1. LaScN2 in R3m: DFT-PBEsol computed bandgap energy 0.00 eV
2. molybdenum phosphide (MoP) in P-6m2, +4.5% shear, axes [0001] and [11-20]: MS0 computed bandgap energy 0.00 eV [experiment: unstrained MoP (P-6m2): band gap = 0 eV (a metal, no gap)]
3. LiCuSc2Se4 in I-42m: HSE12 computed bandgap energy 3.02 eV
4. aluminum arsenide (AlAs) in P42/mnm: hybrid DFT (HSE06) computed bandgap energy 2.07 eV [experiment: AlAs (F-43m): band gap = 2.16 eV (approximate)]
5. V4Mn2Ir5Ru in I4/mmm: hybrid DFT (HSE06) (remark: doubtful: it relaxed to a cell whose proportions differ from the given one's by over 8%) computed bandgap energy 0.00 eV
6. Se4O9 in R-3, -3% equibiaxial strain in (0001): optB88-vdW computed bandgap energy 1.55 eV
7. LaPtSn in P-6m2, -1.2% equibiaxial strain in (11-20): HSEsol computed bandgap energy 0.00 eV
8. NbIrZn in P-6m2: PBEsol+DMFT computed bandgap energy 0.00 eV